| Crystal | Symmetry | Case | Theory | Remark | Result | lab value |
|---|---|---|---|---|---|---|
| Dy1 In1 Se2 | R3̄m | - | MACE-MPA-0 (machine-learned potential) | - | elastic constant C44 20.07 GPa; Poisson's ratio (Hill average) 0.226; longitudinal speed of sound in a polycrystal 3.138 km/s; transverse speed of sound in a polycrystal 1.867 km/s; elastic Debye temperature 199.7 K | - |
| Hf2 In1 O7 Y1 | Imma | on the lattice of YInIr2O7 | DFT-PBEsol | - | shear modulus (Hill average) 94.50 GPa; Young's modulus (Hill average) 252.2 GPa; Poisson's ratio (Hill average) 0.335; longitudinal speed of sound in a polycrystal 6.573 km/s; transverse speed of sound in a polycrystal 3.276 km/s | - |
| Cd7 Ir3 | Im3̄m | - | MVS | - | density of states within about 0.4 eV of the Fermi level 0.477 states/eV per atom | - |
| L12 Ni3Sn | Pm-3m | - | WC | - | volume 13 Å³/atom | volume = 13.03 Å³/atom (diffraction) |
| Au2 Ge1 Hg1 S2 Te2 | C2 | - | DFT (r2SCAN) | - | electron effective mass 0.25 m_e | - |
| B2 Fe2 Mn1 | P4/mbm | - | hybrid DFT (HSE06) | doubtful: it includes the strain energy of another functional's geometry | formation energy 0.0 eV/atom | - |
| Cd2 Se5 Zn3 | I4̄m2 | +1.2% biaxial strain in the (001) plane | DFT-PBEsol | - | volume 25 Å³/atom | - |
| Hf4 Mo1 Pb2 W1 | P4/mmm | +3% biaxial strain in the (100) plane | hybrid DFT (HSE06) | - | theoretical band gap 0.0 eV | - |
| delafossite AgAlO₂ | R3̄m | -1.6% uniaxial strain along [1-100] | DFT (LDA) | - | volume 11 Å³/atom | unstrained AgAlO2 (P63/mmc): volume = 11.09 Å³/atom (diffraction) |
| Re1 S4 Se2 W2 | Cm | at 2 GPa | vdW-DF2 | - | theoretical band gap 0.0 eV | - |
| Ga1 In3 Te4 | - | 2D sheet, +1.5% uniaxial strain along a shortest lattice vector, other dimensions held | DFT (r2SCAN) | - | hole mass (harmonic mean over directions) 2.947 m_e; energy relative to the unstrained cell 1.338 meV/atom; uniaxial stress, positive in tension 0.740 N/m | - |
| HfMgTi2Sb2 | I4mm | - | DFT-PBEsol | - | shear modulus (Hill average) 28.63 GPa; Young's modulus (Hill average) 77.85 GPa; elastic constant C11 121.5 GPa; elastic constant C12 71.84 GPa; elastic constant C13 68.93 GPa; elastic constant C33 182.6 GPa | - |
| Mg1 Te4 Zn3 | P4̄3m | - | DFT-PBEsol | - | formation energy -0.5 eV/atom | - |
| Ca2 O6 Sb1 Sc1 | P4/mmm | - | DFT (r2SCAN) | doubtful: two programs disagree under PBEsol | hole mass (harmonic mean over directions) 1.376 m_e | - |
| Ag1 Al1 Co2 | P4/mmm | on the lattice of Co2CuAl | DFT-PBEsol | - | density of states within about 0.2 eV of the Fermi level 1.020 states/eV per atom; mean Fermi velocity 2.258 10⁵ m/s; spin polarisation near the Fermi level -67.25 %; largest spin moment on one atom 0.934 μB | - |
| Li3 Rb1 S2 | C2/m | +1.5% biaxial strain in the (100) plane | PET-MAD-S 1.6 (machine-learned potential) | - | volume 21 Å³/atom | - |
| Al1 As1 Se1 Zn1 | R3m | - | DFT (r2SCAN) | - | bulk modulus 70 GPa | - |
| Cd4 Pb6 S5 Se4 Te1 | Pm | - | TASK | - | hole mass (harmonic mean over directions) 0.326 m_e | - |
| C₁₆H₄F₆P₂S₂ | P1̄ | - | HSE06+D3 | - | electron effective mass 3.29 m_e | - |
| Sb1 Sc1 Sr1 | I4/mmm | - | DFT-PBEsol | - | formation energy -0.8 eV/atom | - |
| Ge1 S2 | I4̄2d | +2% biaxial strain in the (100) plane, other dimensions held | hybrid DFT (HSE06) | doubtful | hole mass (harmonic mean over directions) 0.706 m_e | - |
| Sr2Mg5Si3 | P4mm | - | DFT (r2SCAN) | - | density of states within about 0.2 eV of the Fermi level 0.216 states/eV per atom | - |
| Cd1 Cu2 Ge1 Te4 | I4̄ | -4.5% biaxial strain in the (001) plane, other dimensions held | hybrid DFT (HSE06) | - | theoretical band gap 0.5 eV | - |
| CO2 | Pa-3 | - | HSE06+D3 | - | theoretical smallest direct gap 8.560 eV | - |
| Bi1 Ni1 O3 | R3c | - | DFT (r2SCAN) | - | lattice constant a 5.433 Å; lattice constant c 13.22 Å; density 9.306 g/cm³; mean distance to the nearest neighbour 2.020 Å | - |
| As1 Au8 Ba2 Bi3 | Pm | - | DFT-PBEsol | - | density 12.65 g/cm³; mean distance to the nearest neighbour 2.859 Å; lattice constant a 8.361 Å; lattice constant b 4.799 Å; lattice constant c 9.182 Å; β of the conventional cell 114.5 ° | - |
| Ag6 Al1 Co1 | P4/mmm | - | LDA (VWN) | - | density of states within about 0.4 eV of the Fermi level 0.629 states/eV per atom; largest spin moment on one atom 1.595 μB | - |
| Hf1 S1 Se2 Te1 Ti1 | Pm | +4.5% shear strain between [001] and [010] | rev-vdW-DF2 | doubtful: the cells may differ in a second way, such as a distortion that only some of them made, so their differences needn't come from the stated change | density of states within about 0.2 eV of the Fermi level 0.191 states/eV per atom; energy relative to the unstrained cell 5.314 meV/atom | - |
| cubic perovskite SrFeO₃ | - | +2% biaxial strain in the (111) plane | optPBE-vdW | - | density of states within about 0.2 eV of the Fermi level 0.243 states/eV per atom; spin polarisation near the Fermi level -29.69 %; largest spin moment on one atom 2.824 μB | unstrained SrFeO3 (perovskite, Pm-3m): ordered moment = 2.7 μB (for Fe, 77 K, helical spin structure) |
| Al4 Au3 Ge1 La2 | P4̄m2 | -2% uniaxial strain along [100] | PET-OMat-S (machine-learned potential) | - | volume 21 Å³/atom | - |
| Mn4 Pb1 Se2 Te3 | I4̄m2 | - | DFT-PBEsol | - | formation energy 0.0 eV/atom | - |
| Ag1 Ca2 Cl6 Li1 | R3 | at 2 GPa | hybrid DFT (HSE06) | - | volume 24 Å³/atom | - |